Formation energy: calculated and measured

### CuAu-type NaBi
| source | value | notes |
|---|---|---|
| PBEsol | -0.314 eV/atom | calculated |
| r2SCAN | -0.387 eV/atom | calculated |
| SevenNet-l3i5 (machine-learned potential) | -0.313 eV/atom | calculated |
| SCAN | -0.375 eV/atom | calculated |
| PBE | -0.307 eV/atom | calculated |
| lab | -15.6 kcal/mol, or -0.338 eV/atom | formation enthalpy, 298 K |
| lab | -63.5 kJ/mol, or -0.329 eV/atom | formation enthalpy, powder |

### monoclinic WO2
| source | value | notes |
|---|---|---|
| r2SCAN | -2.095 eV/atom | calculated |
| PBE0 | -1.888 eV/atom | calculated |
| HSE06 | -1.883 eV/atom | calculated |
| PBEsol | -2.01 eV/atom | calculated |
| PBE | -1.906 eV/atom | calculated |
| lab | -563 kJ/mol, or -1.95 eV/atom | formation enthalpy, 298 K |
| lab | -590 kJ/mol, or -2.04 eV/atom | formation enthalpy, monoclinic |
| lab | -589.5 kJ/mol, or -2.037 eV/atom | formation enthalpy, monoclinic, 298 K |
| lab | -570 kJ/mol, or -1.97 eV/atom | formation enthalpy, 298 K |

### β-Sr2SiO4 (P21/c)
| source | value | notes |
|---|---|---|
| the RPA on formation and cohesion (on r2SCAN's orbitals) | -3.34 eV/atom | calculated |
| HSE06 | -3.121 eV/atom | calculated |
| PBEsol | -3.12 eV/atom | calculated |
| r2SCAN | -3.296 eV/atom | calculated |
| MACE-MPA-0+D3(BJ) (machine-learned potential) | -3.288 eV/atom | calculated |
| lab | -2329 kJ/mol, or -3.448 eV/atom | formation enthalpy, monoclinic |

### In2Se3 (R3m)
| source | value | notes |
|---|---|---|
| r2SCAN | -0.688 eV/atom | calculated |
| r2SCAN+rVV10 | -0.676 eV/atom | calculated |
| HSE06+D3 | -0.634 eV/atom | calculated |
| r2SCANh | -0.719 eV/atom | calculated |
| rev-vdW-DF2 | -0.494 eV/atom | calculated |
| lab | -275.8 kJ/mol, or -0.5717 eV/atom | formation enthalpy, recommended value from an assessment of experiments |

### C18H12 (C2/c)
| source | value | notes |
|---|---|---|
| rVV10 | -0.096 eV/atom | calculated |
| r2SCAN+D3(BJ) | -0.055 eV/atom | calculated |
| r2SCAN+rVV10 | 0.007 eV/atom | calculated |
| PET-MAD-S 1.6+D3(BJ) (machine-learned potential) | -0.02 eV/atom | calculated |
| lab | 145 kJ/mol, or 0.0502 eV/atom | formation enthalpy, 298.15 K, combustion calorimetry |

### AuCu3-type PrSn3
| source | value | notes |
|---|---|---|
| PBEsol | -0.56 eV/atom | calculated |
| PBE | -0.498 eV/atom | calculated |
| r2SCAN+rVV10 | -0.543 eV/atom | calculated |
| r2SCAN | -0.487 eV/atom | calculated |
| LDA | -0.564 eV/atom | calculated |
| lab | -55.94 kcal/mol, or -0.6064 eV/atom | formation enthalpy, AuCu3 type, 298 K, DTA |

### NaClO4 (Cmcm)
| source | value | notes |
|---|---|---|
| PBE | -0.557 eV/atom | calculated |
| lab | -92.18 kcal/mol, or -0.6662 eV/atom | formation enthalpy, orthorhombic, 298 K |

### CsCl-type ScPd
| source | value | notes |
|---|---|---|
| MACE-MPA-0 (a learned potential that was trained on PBE), at its own relaxed structure and not DFT's | -0.9 eV/atom | calculated |
| r2SCAN | -0.908 eV/atom | calculated |
| PBE0 | -0.996 eV/atom | calculated |
| HSE06 | -0.995 eV/atom | calculated |
| LDA | -0.924 eV/atom | calculated |
| lab | -178 kJ/mol, or -0.925 eV per atom | formation enthalpy, give or take 0.023, by direct synthesis calorimetry |
| lab | -179 kJ/mol, or -0.926 eV/atom | formation enthalpy |
| lab | -178.6 kJ/mol, or -0.9255 eV/atom | formation enthalpy, powder, direct synthesis calorimetry |

### elpasolite Cs2NaUCl6
| source | value | notes |
|---|---|---|
| PBEsol | -1.868 eV/atom | calculated |
| PET-OMat-S+D3(BJ) (machine-learned potential) | -2.127 eV/atom | calculated |
| r2SCAN+rVV10 | -2.335 eV/atom | calculated |
| r2SCAN | -2.282 eV/atom | calculated |
| OFR2 | -2.047 eV/atom | calculated |
| lab | -2200 kJ/mol, or -2.28 eV/atom | formation enthalpy, 298.15 K, solution calorimetry |

### vacancy-ordered double perovskite K2SnCl6 (Fm-3m)
| source | value | notes |
|---|---|---|
| PBEsol | -1.527 eV/atom | calculated |
| PET-OMat-S (machine-learned potential) | -1.645 eV/atom | calculated |
| PBE | -1.507 eV/atom | calculated |
| r2SCAN | -1.701 eV/atom | calculated |
| SevenNet-0 (machine-learned potential) | -1.549 eV/atom | calculated |
| lab | -1477 kJ/mol, or -1.7009 eV/atom | formation enthalpy, 298 K |
| lab | -1518 kJ/mol, or -1.748 eV/atom | formation enthalpy, single crystal, 298 K |
| lab | -1482 kJ/mol, or -1.707 eV/atom | formation enthalpy, cubic |

### α-Li3AlH6
| source | value | notes |
|---|---|---|
| r2SCAN | -0.34 eV/atom | calculated |
| HSE06 | -0.315 eV/atom | calculated |
| r2SCAN+rVV10 | -0.348 eV/atom | calculated |
| PBE | -0.277 eV/atom | calculated |
| lab | -298.5 kJ/mol, or -0.3094 eV/atom | formation enthalpy, least negative of the experimental literature values in a review |
| lab | -311 kJ/mol, or -0.3223 eV/atom | formation enthalpy, most negative of the experimental literature values in a review |

### 2H-AlN
| source | value | notes |
|---|---|---|
| BLYP | -1.543 eV/atom | calculated |
| PBE | -1.407 eV/atom | calculated |
| LDA | -1.744 eV/atom | calculated |
| HSE06 | -1.511 eV/atom | calculated |
| OFR2 | -1.496 eV/atom | calculated |
| lab | -318.6 kJ/mol, or -1.651 eV/atom | formation enthalpy, hexagonal |